Simulation summary

compound & space group & system & method & remark & result & experiment \\
\hline
DyPt6Ni2As2 & C2/m, #12 & - & GGA-PBE & - & heat of formation -0.5 eV/atom & - \\
HfTaSi2 & R-3m & - & GGA-PBEsol & - & heat of formation -0.4 eV/atom & - \\
body-centered cubic elemental ruthenium & - & - & DFT-LDA & - & atomic volume 14 Å^3/atom & Ru (P63/mmc): volume = 13.57 Å³/atom (diffraction) \\
TiCrC2 & R-3m & +1.5% biaxial strain in the (11-20) plane, other dimensions held & GGA-PBEsol & - & average nearest-neighbor distance 2.072 Å; minimum first-shell distance around C 2.053 Å; longest C–neighbour distance in the first coordination sphere 2.144 Å & - \\
ZrTiO4 & P-4m2 & - & GGA-PBEsol & - & atomic volume 10 Å^3/atom & - \\
A15 V3Al & - & cell parameters taken from V3Ga & GGA-PBE & - & total magnetic moment per atom 0.3 μ_B/atom & - \\
Co3Ag & Pmmm, #47 & ε_biax = +3% in the (001) plane & r²SCAN & - & density of states within about 0.2 eV of the Fermi energy 0.826 states/eV per atom; average electron speed at the Fermi level 3.694 10⁵ m/s; electron spin polarization in an energy window around EF -67.37 %; maximum site-projected spin moment 1.980 Bohr magnetons & - \\
HfMoPt8 & P-1, #2 & +1.2% axial strain in the [001] direction & GGA-PBEsol & - & atomic volume 15 Å^3/atom & - \\
NiClBr & - & atomically thin sheet & GGA-PBE & - & maximum site-projected spin moment 1.419 Bohr magnetons; mean 2D Young's modulus 44.98 N/m & - \\
HgSiNP & P3m1, #156 & - & GGA-PBE & - & unit-cell parameter a 3.638 Å; unit-cell parameter c 6.194 Å; density 6.401 g/cm³; average nearest-neighbor distance 2.003 Å & - \\
NiTi2 & Fm-3m, #225 & - & GGA-PBE & - & density of states within about 0.2 eV of the Fermi energy 1.864 states/eV per atom & - \\
NbVSi2 & Immm, #71 & - & vdW-DF-cx & - & lowest zone-center optical phonon frequency (negative if imaginary) -49.20 1/cm & - \\
MgIn2GeO6 & P-6m2, #187 & - & r²SCAN & - & atomic volume 12 Å^3/atom & - \\
LiZr2NiIn & Cmmm, #65 & ε_biax = -0.5% in the (001) plane & MACE-MPA-0 (machine-learned potential) & - & atomic volume 19 Å^3/atom & - \\
Ge3N4 & P31c & +3.6% uniaxial strain along [0001], other dimensions held & HSE06@PBE & - & calculated smallest direct gap 3.465 eV & - \\
TiHfGe2Si2 & C2, #5 & - & SevenNet-l3i5 (machine-learned potential) & without LO-TO splitting & ω_max(Γ) 371 1/cm & - \\
MgMnO2 & R-3m, #166 & - & GGA-PBEsol & not the ground state & maximum site-projected spin moment 4.513 Bohr magnetons & - \\
RbZnCoF6 & Imma & - & PBE+U & - & unit-cell parameter a 7.238 Å; unit cell dimension b 7.486 Å; unit-cell parameter c 10.48 Å & - \\
yttrium orthoscandate & R-3c, #167 & - & TPSS & - & calculated smallest direct gap 3.988 eV & - \\
HfNb5N6 & P-6m2, #187 & +2.4% axial strain in the [11-20] direction & GGA-PBEsol & - & atomic volume 11 Å^3/atom & - \\
InGaAl2N4 & Pm, #6 & ε_biax = +2.4% in the (010) plane & HSE06@PBE & - & calculated smallest direct gap 2.462 eV & - \\
PtVSi & P63/mmc, #194 & ε_biax = -0.75% in the (0001) plane & GGA-PBEsol & - & density of states within about 0.2 eV of the Fermi energy 0.917 states/eV per atom; electron spin polarization in an energy window around EF 9.62 %; maximum site-projected spin moment 0.346 Bohr magnetons; energy relative to the unstrained structure 2.331 meV/atom; average in-plane stress (tensile positive) -3.590 GPa & - \\
HfTiSe2Te2 & P3m1, #156 & - & r²SCAN & doubtful & density of states within about 0.2 eV of the Fermi energy 0.210 states/eV per atom & - \\
SrAl2HfO6 & R32 & at 8 GPa & HSE06@PBE & - & calculated smallest direct gap 5.779 eV & - \\